{"compound": "Ni4GeSi3", "space_group": "No. 6", "method": "GGA-PBEsol", "remark": "doubtful", "Fermi-level density of states [states/eV per atom]": 0.255}
{"compound": "W2TiGeSi5", "space_group": "No. 107", "method": "GGA-PBEsol", "D(E) averaged from about 0.2 eV below to about 0.2 eV above E_F [states/eV per atom]": 0.235}
{"compound": "W3MoTeSe7", "space_group": "Pm", "system": "+3% biaxial strain in the (001) plane", "method": "PBE+D3(BJ)", "calculated energy gap [eV]": 0.0}
{"compound": "SnSi2Ge3", "space_group": "No. 156", "method": "SevenNet-l3i5 (machine-learned potential)", "bulk elastic modulus [GPa]": 66}
{"compound": "OsRuAs4", "space_group": "No. 10", "method": "GLLB-SC", "direction-averaged hole mass m_h (harmonic mean) [m_0]": 0.277}
{"compound": "Mo2SeTe3", "space_group": "P3m1", "system": "+2% uniaxial strain along [11-20], other dimensions held", "method": "HSE06@PBE", "calculated direct gap E_g,dir [eV]": 1.346}
{"compound": "Ba2ZrTiO6", "space_group": "No. 123", "system": "ε_[001] = +1%, uniaxial", "method": "GGA-PBEsol", "m_e* [m_0]": 0.60}
{"compound": "elemental ruthenium", "space_group": "No. 225", "experiment": "Ru (P63/mmc): shear modulus 172.6 GPa, longitudinal speed of sound 6.78 km/s (single crystal, 295 K); Ru (hcp, P63/mmc): Young's modulus 422 GPa, Poisson's ratio 0.251", "method": "GGA-PBEsol", "D(E) averaged from about 0.2 eV below to about 0.2 eV above E_F [states/eV per atom]": 1.054, "average electron speed at the Fermi level [10⁵ m/s]": 6.933, "isotropic shear modulus μ (Hill approximation) [GPa]": 200.7, "polycrystalline Young's modulus (Hill) [GPa]": 502.8, "isotropic Poisson ratio (VRH)": 0.253, "longitudinal sound velocity v_l (polycrystalline) [km/s]": 6.949}
{"compound": "Co2RuSi6", "space_group": "P-3m1", "method": "LDA", "E_f [eV per atom]": -0.5}
{"compound": "RbBiO3", "space_group": "Pm-3m", "method": "GGA-PBEsol", "mass per unit volume [g/cc]": 7.326, "average nearest-neighbor distance [angstrom]": 2.310, "lattice parameter a [angstrom]": 4.266, "mean Rb-site bond distance (CN = 12) [angstrom]": 3.016}
{"compound": "LaYAl2O6", "space_group": "No. 155", "system": "uniaxially strained by +3.6% along [11-20], zero transverse strain", "method": "r²SCAN", "remark": "doubtful: the cells may differ in a second way, such as a distortion that only some of them made, so their differences needn't come from the stated change", "calculated direct gap E_g,dir [eV]": 4.809}
{"compound": "LaC3O6H3", "space_group": "R3m", "method": "GGA-PBEsol", "mass per unit volume [g/cc]": 3.341, "average nearest-neighbor distance [angstrom]": 1.291, "lattice parameter a [angstrom]": 10.71, "lattice parameter c [angstrom]": 4.110, "mean La-site bond distance (CN = 9) [angstrom]": 2.557}
{"compound": "selenious anhydride", "space_group": "No. 26", "system": "-1% equibiaxial strain in (001)", "experiment": "unstrained SeO2 (P42/mbc): volume 14.75 Å³/atom (286 K, diffraction)", "method": "PET-OMAD-S+D3(BJ) (machine-learned potential)", "atomic volume [A^3/atom]": 13}
{"compound": "CuCo", "space_group": "P-6m2", "method": "GGA-PBE", "remark": "without LO-TO splitting", "highest-frequency Γ mode without LO–TO splitting [cm^-1]": 256}
{"compound": "TiCl4", "space_group": "P2/c", "system": "on the lattice of HfCl4", "method": "PBE+D3(BJ)", "remark": "without LO-TO splitting", "highest-frequency Γ mode without LO–TO splitting [cm^-1]": 438}
{"compound": "IrNi5Cu2Al8", "space_group": "Cmmm", "method": "GGA-PBE", "remark": "doubtful: it includes the strain energy of another functional's geometry", "E_f [eV per atom]": -0.6}
{"compound": "T2-V5B2Si", "system": "ε_[110] = -2%, uniaxial", "experiment": "unstrained V5B2Si (I4/mcm): volume 11.38 Å³/atom (diffraction)", "method": "GGA-PBE", "atomic volume [A^3/atom]": 11}
{"compound": "NbSSe", "space_group": "No. 156", "system": "+1.6% equibiaxial strain in (0001)", "method": "PBE+D3(BJ)", "strain-induced change in total energy [meV atom⁻¹]": 6.045, "average of the two in-plane principal stresses (tension taken as positive) [GPa]": 3.360}
{"compound": "ScAlN2", "space_group": "I41/amd", "method": "MACE-MPA-0 (machine-learned potential)", "atomic volume [A^3/atom]": 10}
{"compound": "wurtzite gallium(III) antimonide", "system": "ε_[11-20] = -1%, uniaxial", "method": "r²SCAN", "remark": "doubtful: the cell may not be fully relaxed", "atomic volume [A^3/atom]": 29}
{"compound": "TiW2Si2C5", "space_group": "No. 160", "method": "GGA-PBE", "D(E) averaged from about 0.2 eV below to about 0.2 eV above E_F [states/eV per atom]": 0.421}
{"compound": "In3Ga2P4As", "space_group": "No. 160", "method": "GGA-PBEsol", "atomic volume [A^3/atom]": 24}
{"compound": "klockmannite CuSe", "space_group": "P63/mmc", "system": "+0.8% uniaxial strain along [0001]", "experiment": "unstrained CuSe (P63/mmc): volume 19.31 Å³/atom (diffraction)", "method": "GGA-PBEsol", "atomic volume [A^3/atom]": 20}
{"compound": "SiC", "space_group": "Pm", "experiment": "SiC (8-layer polytype, P63mc): band gap 2.8 eV (optical)", "method": "AM05", "calculated energy gap [eV]": 0.0}